When tetragonal ordered Hf₀.₅Ti₀.₅C (P4/nmm, No. 129) is calculated with PBEsol, the formation enthalpy is -0.91 eV per atom. We ran r2SCAN on hexagonal ordered Si₀.₅Sn₀.₅ (P6̄m2, No. 187) and found that its formation enthalpy is 0.13 eV per atom. When hexagonal Zr₂TaHfN₄ (P6̄m2, No. 187) is calculated with PBEsol, the formation enthalpy is -1.71 eV per atom. When cubic ordered YCd₀.₇₅Hg₀.₂₅ (Im3̄m, No. 229) is calculated with PBEsol, the formation enthalpy is -0.44 eV per atom. When tetragonal NbWC (P4/nmm, No. 129) is calculated with PBEsol, the formation enthalpy is -0.40 eV per atom. When trigonal TaTi₂C₃ (P3̄m1, No. 164) is calculated with PBEsol, the formation enthalpy is -0.89 eV per atom. When Rb2PdF6 (Fm-3m) is calculated with r2SCAN, the formation enthalpy is -2.35 eV per atom. When rock-salt ScN is calculated with PET-OMat-S (machine-learned potential), the formation enthalpy is -1.97 eV per atom. As measured, ScN (Fm-3m) has a formation enthalpy of -297.9 kJ/mol (NaCl type, 298 K). When tetragonal InAl₂P₃ (I4̄m2, No. 119) is calculated with PBEsol, the formation enthalpy is -0.44 eV per atom. When cubic Mo₃Ag (Pm3̄m, No. 221) is calculated with WC, the formation enthalpy is 0.40 eV per atom. We ran PET-OMAD-S (machine-learned potential) on monoclinic CsK₂La₃S₆ (C2/m, No. 12) and found that its formation enthalpy is -1.79 eV per atom. When tetragonal In₂GaAsSb₂ (I4̄m2, No. 119) is calculated with PET-OMat-S (machine-learned potential), the formation enthalpy is -0.15 eV per atom. When monoclinic CuAl₅ (P2/m, No. 10) is calculated with MACE-MPA-0 (machine-learned potential), the formation enthalpy is -0.02 eV per atom. We ran LDA on hexagonal CrPb₂ (P6₂22, No. 180) (remark: doubtful: it includes the strain energy of another functional's geometry) and found that its formation enthalpy is 0.73 eV per atom. We ran r2SCAN on L12 HfAl₃ (Pm3̄m, No. 221) and found that its formation enthalpy is -0.41 eV per atom. In the lab, HfAl3 (I4/mmm) shows a formation enthalpy of -148 kJ/mol, or -0.3835 eV/atom (powder, 300 K, high-temperature direct drop calorimetry). We ran LDA on tetragonal Rb₂HgO₂ (I4/mmm, No. 139) and found that its formation enthalpy is -1.20 eV per atom. When β-cristobalite SiO₂ (I4̄2d, No. 122) is calculated with PBE (remark: doubtful: it includes the strain energy of another functional's geometry), the formation enthalpy is -2.77 eV per atom. In experiments on SiO2 (low-temperature quartz, P3121), the formation enthalpy is -911.5 kJ/mol, or -3.149 eV/atom (298 K). We ran PET-OMAD-S (machine-learned potential) on cubic ordered K₀.₇₅Na₀.₂₅I (Pm3̄m, No. 221) and found that its formation enthalpy is -1.51 eV per atom. When Nb4Al2CN (P-3m1) is calculated with PET-MAD-S 1.6 (machine-learned potential), the formation enthalpy is -0.70 eV per atom. When cubic TiTaCu₂ (Fm3̄m, No. 225) is calculated with PBEsol, the formation enthalpy is 0.08 eV per atom. We ran r2SCAN on cubic Tl₃TaS₄ (I4̄3m, No. 217) and found that its formation enthalpy is -0.82 eV per atom. When A15 Nb3Sn (Pm-3n) is calculated with PET-MAD-S 1.6 (machine-learned potential), the formation enthalpy is -0.22 eV per atom. Experiment gives NbSn0.3333 (alloy, Pm-3n) a formation enthalpy of -21.59 kJ/mol (298 K, Knudsen effusion mass spectrometry at high temperature). We ran PBEsol on tetragonal ordered InP₀.₅Sb₀.₅ (P4̄m2, No. 115) and found that its formation enthalpy is -0.09 eV per atom. We ran SevenNet-l3i5 (machine-learned potential) on orthorhombic Ta₃VC₄ (Cmmm, No. 65) and found that its formation enthalpy is -0.57 eV per atom.